Simulation summary

- rhombohedral Ag₂Zn(CO₃)₂ (R3̄, No. 148), Li_Zn: r²SCAN, against HSE06's band edges acceptor level position above Ev 1.02 eV, depth ΔE of the deepest defect level from the closer of Ec and Ev 1.02 eV
- (001) tetragonal LiCoAs surface (P4/nmm, No. 129), spin polarization neglected: r²SCAN+rVV10 work function φ 2.99 eV
- rhombohedral Zn₄SeS₃ (R3m, No. 160), Cuᵢ: a hydrogen-like model (on r²SCAN's band mass) (remark: a hydrogen-like estimate) depth of the donor charge transition level from the CBM 0.03 eV, depth ΔE of the deepest defect level from the closer of Ec and Ev 0.03 eV
- orthorhombic Mn₂CoGe₃ (Cmmm, No. 65): r2SCAN largest local moment 2.50 Bohr magnetons, saturation magnetization 0.00 T, absolute DOS spin polarization at EF 0.00 %, min(E_non-FM) − EFM -28 meV per magnetic atom
- monoclinic Fe₇Ni₃ (C2/m, No. 12): r2SCAN shear modulus 69 GPa, modulus of elasticity 183 GPa
- tetragonal Yb₂AlSi₂ (P4/mbm, No. 127): r2SCAN shear modulus 64 GPa, modulus of elasticity 150 GPa
- Cs₃Bi₂Br₉ perovskite: r²SCAN+rVV10 bulk modulus 16 GPa; vs observed: bulk modulus = 12 GPa (powder, synchrotron XRD in diamond anvil cell)
- CaLaAlO4 (P212121): r2SCAN E_f -3.43 eV atom⁻¹
- (0001) hexagonal Mg₆CdIn surface (P6̄m2, No. 187): r2SCAN (remark: on the Mg3In side of (0001), nearest to In and Mg) adsorption energy ΔE_ads of H₂ dissociated into neighboring fragments, calculated with r2SCAN 0.19 eV
- tetragonal CaPd₆Bi (P4/mmm, No. 123): r2SCAN volume per atom 17.1 Å3/atom
- triclinic Ba₃(PSe₄)(PO₄) (P1̄, No. 2), (001) surface: r2SCAN E_surf 0.21 J/m2
- (101) monoclinic NbSe₃ surface (P2₁/m, No. 11): r²SCAN+rVV10 E_surf 0.18 J/m2
- tetragonal Zr₈TaSi₇O₃₂ (I4̄, No. 82): PBE0 (remark: the magnetic order is undecided) net spin moment 0.02 μB per atom
- B2 FeCo (Pm-3m): r2SCAN bulk modulus 200 GPa; vs observed: bulk modulus = 188 GPa (300 K)
- lime (CaO): r2SCAN volume per atom 13.8 Å3/atom; vs observed: volume = 13.92 Å³/atom (300 K, diffraction)
- triclinic Cu₂InAlSe₃S (P1, No. 1): r²SCAN+rVV10 volume per atom 21.9 Å3/atom
- cubic HfTaRe₂ (Fm3̄m, No. 225): r2SCAN net spin moment 0.00 μB per atom
- monoclinic HfTi₂O₆ (C2/m, No. 12): r²SCAN+rVV10 bulk modulus 174 GPa
- triclinic LaNbO₃(TeO₃) (P1̄, No. 2): the study of doping limits (r²SCAN, against HSE06's band edges) n-type Fermi-level limit below EC 1.90 eV
- trigonal BaMnTeO₆ (P312, No. 149), element: Mn: PBEsol+U+V (U and V by linear response) maximum local magnetic moment (PBEsol+U+V) 2.79 Bohr magnetons
- CrB-type ScSi (Cmcm), (111) surface: r²SCAN+rVV10 E_surf 1.47 J/m2
- (112̄0) rhombohedral Ca₃FeRhO₆ surface (R3̄c, No. 167): r2SCAN E_surf 1.06 J/m2
- chalcopyrite AgInS2 (I-42d), neutral Ag vacancy, Ag-rich: r²SCAN+rVV10 ΔEf 1.00 eV
- tetragonal BeCdSi₂P₄ (I4̄, No. 82), Ni_Cd: the study of a defect in HSE06 (with r²SCAN's lattice and size correction) HSE06 donor ionization energy 2.02 eV, EA − E_VBM of the defect (HSE06) 1.05 eV, HSE06 trap depth of the deepest defect level, relative to the nearest band edge 1.01 eV